We ran optB88-vdW on In2PSb (No. 115) (at 1.5 GPa) and found that its Fermi-surface average of v_F is 9.598 10⁵ m/s.
We ran DFT (PBEsol) on Ca2LiGa3Al4 (No. 115) (on the lattice of Ca2CuGa3Al4) and found that its elastic constant C33 is 139.8 GPa, its elastic constant C44 is 46.99 GPa, its VRH Poisson's ratio is 0.233, its longitudinal sound speed in the polycrystalline material is 5.902 km/s, its speed of sound (shear waves, polycrystal) is 3.482 km/s and its Debye temperature (elastic) is 431.2 K.
We ran DFT (r2SCAN) on Ru2Pt2PdMn2Ni (No. 12) (remark: doubtful) and found that its density of states within about 0.2 eV of the Fermi energy is 1.010 states/eV per atom, its spin polarization ratio near the Fermi energy is 35.33 %, its G_H is 105.1 GPa, its Hill-averaged Young's modulus is 268.8 GPa, its maximum site-projected spin moment is 3.741 μB and its VRH Poisson's ratio is 0.279.
When MgY2Ni4Si3 (No. 115) (+1% biaxial strain in the (110) plane) is calculated with DFT (PBEsol), the average volume per atom is 15.3 Å3/atom.
We ran DFT (PBEsol) on Pb4HgTe5 (C2/m) and found that its formation enthalpy is -0.29 eV per atom.
Experimentally, unstrained MnCo2Si (L2_1 full Heusler, Fm-3m) has a saturation moment per atom of 1.275 μB. We ran DFT (PBEsol) on full-Heusler MnCo2Si (+2.4% biaxial strain in the (001) plane) and found that its net spin moment is 1.25 Bohr magnetons per atom.
When InPtAu6 (No. 139) is calculated with hybrid DFT (HSE06), the density of states within about 0.2 eV of the Fermi energy is 0.261 states/eV per atom.
We ran r2SCAN+rVV10 on WPt3 (No. 166) and found that its average volume per atom is 15.2 Å3/atom.
When TaPt6Pb (No. 65) (P4/mmm order) is calculated with DFT (PBEsol), the average volume per atom is 16.2 Å3/atom.
We ran SevenNet-l3i5 (machine-learned potential) on KVSe2O8 (No. 12) (remark: without LO-TO splitting) and found that its ω_max(Γ) is 906 cm⁻¹.
When VTe2 (P63mc) (+2.25% biaxial strain in the (0001) plane) is calculated with rev-vdW-DF2, the net spin moment is 0.31 Bohr magnetons per atom.
When unstrained Au (Fm-3m) is measured, the volume is 16.96 Å³/atom (diffraction). We ran MS1 on Au (+2.4% uniaxial strain along [110]) and found that its average volume per atom is 16.9 Å3/atom.
When CS2 (No. 164) is calculated with mTASK, the density of states within about 0.2 eV of the Fermi energy is 0.321 states/eV per atom and the Fermi-surface average of v_F is 8.228 10⁵ m/s.
When FeCl4 (No. 121) is calculated with r2SCAN+D3(BJ), the average volume per atom is 25.7 Å3/atom.
We ran HSE12s on CrRh2Te4 (No. 12) and found that its computed band gap is 0.00 eV.
We ran DFT-LDA on Zr2Zn3Ga (No. 69) and found that its density of states within about 0.4 eV of the Fermi energy is 0.530 states/eV per atom.
We ran hybrid DFT (HSE06) on Ag2AlFeCl6I2 (No. 1) (no spin) and found that its computed band gap is 0.00 eV.
We ran DFT (PBEsol) on TiMoPtSi3 (No. 38) (-1.2% uniaxial strain along [001]) and found that its unit-cell edge length a is 3.277 Å, its b is 4.052 Å, its unit-cell parameter c is 12.84 Å, its theoretical density is 8.240 g/cc, its average nearest-neighbor distance ⟨d_NN⟩ is 2.523 Å and its shortest center-to-vertex distance in the Pt coordination polyhedron is 2.368 Å.
We ran DFT-LDA on C14H10N4O4 (P-1) and found that its computed band gap is 2.39 eV.
We ran MACE-MPA-0 (machine-learned potential) on Pt2AgAuGa4 (No. 6) and found that its formation enthalpy is -0.41 eV per atom.
When TaTiCoIn (No. 99) is calculated with DFT (PBEsol), the average volume per atom is 15.9 Å3/atom.
When Rb2HgF6 (Fm-3m) (-0.8% uniaxial strain along [001]) is calculated with PET-OMat-S (machine-learned potential), the total energy per atom referenced to zero strain is 0.055 meV/atom and the uniaxial tensile stress (negative in compression) is -0.111 GPa.
When LiH4PCO3 (No. 14) (+1.2% uniaxial strain along [010]) is calculated with HSE06+D3(BJ), the computed E_g (direct) is 7.782 eV.
When Eu (No. 194) is calculated with WC, the net spin moment is 7.54 Bohr magnetons per atom.
We ran CAM-B3LYP on AgCuHgSnS4 (No. 82) and found that its computed E_g (direct) is 3.267 eV.
When Hf2VIn (No. 123) is calculated with N12, the elastic constant C13 is 101.7 GPa, the elastic constant C33 is 141.7 GPa, the elastic constant C44 is 84.12 GPa, the VRH Poisson's ratio is 0.308, the longitudinal sound speed in the polycrystalline material is 4.131 km/s and the speed of sound (shear waves, polycrystal) is 2.177 km/s.
As measured, unstrained Pt2Si (I4/mmm) has a density of 16.268 g/cm³ (X-ray). As measured, unstrained Pt2Si (tetragonal, I4/mmm) has a = 3.93, c = 5.91 Å. We ran DFT (r2SCAN) on tetragonal Pt2Si (+2% uniaxial strain along [110]) and found that its unit-cell edge length a is 3.981 Å, its unit-cell parameter c is 5.895 Å, its theoretical density is 14.87 g/cc, its average nearest-neighbor distance ⟨d_NN⟩ is 2.477 Å, its shortest center-to-vertex distance in the Si coordination polyhedron is 2.477 Å and its longest Si bond length in the first coordination shell is 2.477 Å.
We ran rVV10 on C29H23OP (No. 9) (at 1 GPa) and found that its longest P bond length in the first coordination shell is 1.512 Å and its dilatation ΔV/V is -6.087 %.
We ran DFT (PBEsol) on CuPtNiGa (No. 129) and found that its theoretical density is 12.74 g/cc, its average nearest-neighbor distance ⟨d_NN⟩ is 2.524 Å, its unit-cell edge length a is 3.875 Å, its unit-cell parameter c is 6.718 Å and its mean Cu-site bond distance (CN = 12) is 2.578 Å.
When CsRbSnF6 (No. 149) is calculated with DFT (PBEsol), the formation enthalpy is -2.75 eV per atom.
When PtNi2Ge4 (No. 166) (+1.2% biaxial strain in the (0001) plane) is calculated with DFT (r2SCAN), the computed band gap is 0.00 eV.
We ran HSE06+D3(BJ) on Mo2ZrSnS8 (No. 38) and found that its computed band gap is 0.00 eV.